VCaO₃F (C2/m); r2SCAN meta-GGA; cell volume per atom 14.1 Å³/atom
Ni2Se3 (R-3); r²SCAN+rVV10; cell volume per atom 17.2 Å³/atom
V₂RuO₆ (P4₂/mnm); r²SCAN+U; cell volume per atom 10.1 Å³/atom
Ga₃Ru₄Cr (I4/mmm); DFT (PBEsol); cell volume per atom 13.1 Å³/atom
Ir2O5 (C2/c); r²SCAN+rVV10; cell volume per atom 10.5 Å³/atom
NbRhO₄ (P-42₁m); r2SCAN meta-GGA; cell volume per atom 11.2 Å³/atom
V₃FeZn₂O₁₁ (P-1); r²SCAN+U; cell volume per atom 12.2 Å³/atom
ScCoPdIn (F-43m); r2SCAN meta-GGA; cell volume per atom 16.5 Å³/atom
TiPb₂O₆ (P321); r²SCAN+rVV10; cell volume per atom 12.4 Å³/atom
IrHfSiTe₆ (Pmn2₁); r²SCAN+rVV10; cell volume per atom 28.7 Å³/atom
MgSr₂GeP₃ (P2₁/c), without spin polarization; r2SCAN meta-GGA; cell volume per atom 24.7 Å³/atom
MoIn₂O₅ (C2/c); HSE06 hybrid DFT; cell volume per atom 12.6 Å³/atom
KFeO₂ (potassium ferrite) (Pna2₁); HSE06 hybrid DFT; cell volume per atom 16.2 Å³/atom [experimental value: KFeO2 (Pbca): volume = 15.55 Å³/atom (diffraction)]
NbMoMn3P5 (P3m1); r²SCAN+rVV10; cell volume per atom 14.1 Å³/atom
post-perovskite ferric oxide (Cmcm); r²SCAN+U; cell volume per atom 9.6 Å³/atom [experimental value: Fe2O3 (R-3c): volume = 10.06 Å³/atom (diffraction)]
NaAlH₄ (sodium alanate) (P2₁/c); r²SCANh; cell volume per atom 10.0 Å³/atom [experimental value: NaAlH4 (I41/a): volume = 11.92 Å³/atom (diffraction)]
Al₂ZnSrS₅ (P2₁2₁2); r2SCAN meta-GGA; cell volume per atom 22.9 Å³/atom
Ni₂Bi₂S₅ (C2/m); r²SCAN+rVV10; cell volume per atom 20.7 Å³/atom
MnYO₄ (I4₁/amd); r2SCAN meta-GGA; cell volume per atom 13.1 Å³/atom
MnAlO₅B (P-1); r²SCAN+U; cell volume per atom 8.4 Å³/atom
CrSc₂ZnO₆ (P-1); r²SCAN+U; cell volume per atom 11.1 Å³/atom
SiBAsO₆ (P1); r²SCAN+rVV10; cell volume per atom 10.8 Å³/atom
VMoF8 (P-1); r²SCAN+U+rVV10; cell volume per atom 13.8 Å³/atom
Ru₂FeRe₃B₆ (P-6m2); r2SCAN meta-GGA; cell volume per atom 10.2 Å³/atom